{"formula": "hexagonal nickel disulphide", "sg": "P6_3mc, hexagonal", "xc": "r2SCAN+D3(BJ)", "volume per atom [Å3/atom]": 16.1, "observed": "NiS2 (Pa-3): volume 15.32 Å³/atom (295 K, diffraction)"}
{"formula": "hexagonal Ni3Sn", "case": "under uniaxial strain of +3% in the [11-20] direction", "xc": "PET-MAD-S 1.6 (machine-learned potential)", "volume per atom [Å3/atom]": 12.7, "observed": "unstrained Ni3Sn (P63/mmc): volume 12.89 Å³/atom (diffraction)"}
{"formula": "tetragonal SnGe2SeTe2", "sg": "I4/mmm, tetragonal", "xc": "DFT (PBEsol)", "volume per atom [Å3/atom]": 25.9}
{"formula": "hexagonal NbCoSi", "sg": "P-62m, hexagonal", "xc": "SevenNet-0 (machine-learned potential)", "remark": "doubtful: it relaxed to a cell whose proportions differ from the given one's by over 8%", "volume per atom [Å3/atom]": 13.6}
{"formula": "orthorhombic Cu2HgSnSe4", "sg": "Fmm2, orthorhombic", "xc": "MACE-MPA-0 (machine-learned potential)", "volume per atom [Å3/atom]": 25.5, "observed": "Cu2HgSnSe4 (I-42m): volume 24.25 Å³/atom (diffraction)"}
{"formula": "monoclinic Sr3MoO6", "sg": "P2_1/c, monoclinic", "case": "under biaxial strain of +2% in the (100) plane", "xc": "r2SCAN meta-GGA", "volume per atom [Å3/atom]": 15.1}
{"formula": "cubic Cs3InF6", "sg": "Fm-3m, cubic", "xc": "DFT (PBEsol)", "volume per atom [Å3/atom]": 22.7}
{"formula": "tetragonal cobalt zirconium hexafluoride", "sg": "I4/m, tetragonal", "xc": "MACE-MPA-0 (machine-learned potential)", "volume per atom [Å3/atom]": 16.3, "observed": "CoZrF6 (R-3): volume 15.07 Å³/atom (diffraction)"}
{"formula": "monoclinic MgIn2Se2Te2", "sg": "C2, monoclinic", "case": "under biaxial strain of -2.4% in the (001) plane", "xc": "HSE06 hybrid DFT", "volume per atom [Å3/atom]": 31.7}
{"formula": "hexagonal SrAg4Zn", "sg": "P-6m2, hexagonal", "case": "under biaxial strain of +3% in the (0001) plane", "xc": "HISS", "volume per atom [Å3/atom]": 22.6}
{"formula": "orthorhombic Hf2NbFe4Ge4", "sg": "Immm, orthorhombic", "case": "ferromagnetically ordered", "xc": "DFT (PBEsol)", "volume per atom [Å3/atom]": 14.4}
{"formula": "tetragonal BaSrZn2Cl8", "sg": "I-4, tetragonal", "xc": "DFT (PBEsol)", "volume per atom [Å3/atom]": 25.9}
{"formula": "HfNbSe2Te2", "sg": "C2/m", "case": "-0.5% biaxial strain in the (100) plane", "xc": "r2SCAN+rVV10", "volume per atom [Å3/atom]": 26.2}
{"formula": "monoclinic Ga2Sc2Se3Te3", "sg": "P2/m, monoclinic", "xc": "DFT-LDA", "volume per atom [Å3/atom]": 25.0}
{"formula": "AgHg2ScSe2S2", "sg": "P1", "xc": "PET-OMAD-S (machine-learned potential)", "volume per atom [Å3/atom]": 25.7}
{"formula": "monoclinic MgSe2", "sg": "C2/c, monoclinic", "xc": "PET-OMAD-S (machine-learned potential)", "volume per atom [Å3/atom]": 24.0}